First-principles data

Crystal, Space group, Case, experiment, Theory, Magnetization M [μB per atom]
Co4MnGe6 (001), "I-42m, #121", 12.8 Å film, -, r²SCAN, 0.47
Mn2BaPAs (100), "I4mm, #107", 5.7 Å film, -, optB88-vdW, 0.94
FeCuSb, "P4/nmm, #129", -, "saturation moment per atom 0.5667 μB (polycrystal, 2 K, SQUID magnetometry)", GGA-PBEsol, 0.73
U2Co2In, P4/mbm, "(100) surface, 11.0 Å film", -, LDA, 0.28